Compound, Symmetry, Case, experimental value, Method, Result
Hf2ZrCN2, "I4mm, #107", "hafnium-site titanium (TiHf) (next to 1 C and 5 N), 10% Ti", -, r²SCAN, lattice constant a 3.225 Å; lattice constant c 13.74 Å; mean distance from the doped site to its 6 nearest neighbours 2.276 Å; change in volume per atom -0.808 %
Pt3TeSe5, "P3m1, #156", -, -, r2SCAN+D3(BJ), lattice constant a 3.790 Å; lattice constant c 15.50 Å
ordered PbS0.6Se0.4, "Imm2, #44", -, -, PBE, lattice constant a 4.303 Å; lattice constant b 21.54 Å; lattice constant c 6.112 Å; density 7.562 g/cm³; mean distance to the nearest neighbour 2.978 Å; shortest distance between two atoms 2.943 Å
CaCo4O8, "R-3m, #166", "oxygen-site phosphorus (PO) (site 2 of 2), 1 in 16", -, PBE, lattice constant a 5.654 Å; lattice constant c 16.43 Å; mean distance from the doped site to its 3 nearest neighbours 2.229 Å; change in volume per atom 0.324 %
TiAs, "P6_3/mmc, #194", -, "a = 3.64, c = 12.06 Å (powder)", PBE, lattice constant a 3.652 Å; lattice constant c 12.09 Å
K6Cl5Br, P2/m, "Cu substituting for K (site 4 of 4), 1 in 12", -, PBE, lattice constant a 7.772 Å; lattice constant b 4.590 Å; lattice constant c 11.16 Å; mean distance from the doped site to its 6 nearest neighbours 3.106 Å; change in volume per atom -0.597 %
SnCuO2, P4mm, -, -, PBE+D3(BJ), lattice constant a 3.846 Å; lattice constant c 4.135 Å; density 5.816 g/cm³; mean distance to the nearest neighbour 2.031 Å; mean spacing of the layers 4.135 Å
MgZn2Te3, "P3m1, #156", "magnesium-site silver (AgMg), 1 in 4", -, r²SCAN, lattice constant a 4.361 Å; lattice constant c 10.92 Å; mean distance from the doped site to its 4 nearest neighbours 2.755 Å; change in volume per atom -0.731 %
SiC, "R3m, #160", "silicon-site bismuth (BiSi), under +2% of biaxial strain in the (111) plane, 1 in 16", -, PBEsol, lattice constant a 3.144 Å; lattice constant c 7.614 Å; mean distance from the doped site to its 4 nearest neighbours 2.170 Å; change in volume per atom 1.267 %
Ag5CuSn2, Pm, -, -, PBEsol, lattice constant a 5.046 Å; lattice constant b 4.705 Å; lattice constant c 5.895 Å; β of the conventional cell 90.35 °
BaFe2P2, I4/mmm, -, "a = 3.84, c = 12.442 Å", PBEsol, lattice constant a 3.781 Å; lattice constant c 12.13 Å; density 5.954 g/cm³; mean distance to the nearest neighbour 2.405 Å; shortest distance between two atoms 2.180 Å
TaNbP2, Cm, -, -, r²SCAN, lattice constant a 11.90 Å; lattice constant b 3.331 Å; lattice constant c 6.660 Å
AlN, -, "(10-10) film, about 14 Å thick", -, PBE, lattice constant a 3.132 Å; lattice constant b 5.025 Å; mean distance to the nearest neighbour 1.860 Å; height between the outermost atoms 11.63 Å
Fe2GaN, P21, -, -, PBEsol, lattice constant a 4.361 Å; lattice constant b 4.653 Å; lattice constant c 4.389 Å; density 7.818 g/cm³; mean distance to the nearest neighbour 1.942 Å; β of the conventional cell 111.2 °
GeSiS4, I-4, "B substituting for Ge, 1 in 5", -, PBE, lattice constant a 5.621 Å; lattice constant c 8.882 Å; mean distance from the doped site to its 4 nearest neighbours 1.941 Å; change in volume per atom -3.836 %
LaNi2As2, Cmme, -, -, PBEsol, lattice constant a 5.949 Å; lattice constant b 5.959 Å; lattice constant c 9.357 Å
MgCdSSe, "R3m, #160", "sulfur-site phosphorus (PS), 1 in 7", -, PBEsol, lattice constant a 4.191 Å; lattice constant c 20.09 Å; mean distance from the doped site to its 4 nearest neighbours 2.528 Å; change in volume per atom 0.403 %
CuOsO3, R-3c, -, -, PBE, lattice constant a 5.184 Å; lattice constant c 13.71 Å; density 9.424 g/cm³; mean distance to the nearest neighbour 1.945 Å; mean distance from Os to its 6 nearest neighbours 1.995 Å
R-Nb2O5, -, "niobium-site vanadium, 1 in 8", -, PBEsol, lattice constant a 12.73 Å; lattice constant b 3.789 Å; lattice constant c 3.949 Å; mean distance from the doped site to its 6 nearest neighbours 1.917 Å; change in volume per atom -1.830 %
MgSc2GeO6, P21/c, -, -, r²SCAN, lattice constant a 5.011 Å; lattice constant b 5.329 Å; lattice constant c 8.967 Å; density 4.711 g/cm³; mean distance to the nearest neighbour 1.937 Å; β of the conventional cell 123.6 °
SnSe2O6, "P2_1/c, #14", "oxygen-site nitrogen (NO) (site 2 of 3), 4.17% N", -, PBEsol, lattice constant a 4.795 Å; lattice constant b 8.611 Å; lattice constant c 7.025 Å; mean distance from the doped site to its nearest neighbour 1.804 Å; change in volume per atom 0.093 %
TiSi2-type TiGe2, -, -, "a = 8.618, b = 5.037, c = 8.796 Å (powder XRD, on the paper's own axes), density = 6.69 g/cm³ (TiSi2 type, X-ray)", PBE, lattice constant a 5.066 Å; lattice constant b 8.654 Å; lattice constant c 8.829 Å; density 6.628 g/cm³; mean distance to the nearest neighbour 2.640 Å; shortest distance between two atoms 2.640 Å
B27-TiB, -, "boron-site carbon (CB), 1 in 16", -, PBE, lattice constant a 6.102 Å; lattice constant b 3.035 Å; lattice constant c 4.560 Å; mean distance from the doped site to its 2 nearest neighbours 1.734 Å; change in volume per atom -0.931 %
Ti3CN2, P-3m1, "S substituting for N, 1 in 8", -, PBE, lattice constant a 3.072 Å; lattice constant c 7.517 Å; mean distance from the doped site to its 6 nearest neighbours 2.348 Å; change in volume per atom 4.694 %